Computed values

GGA-PBEsol predicts that ruthenium diboride (RuB$_{2}$) [Pmmn] (-1% uniaxial strain along [001]) has a V/N of 8.8 Å^3/atom. In experiments on unstrained RuB2 (Pmmn), the volume is 8.97 Å³/atom (diffraction).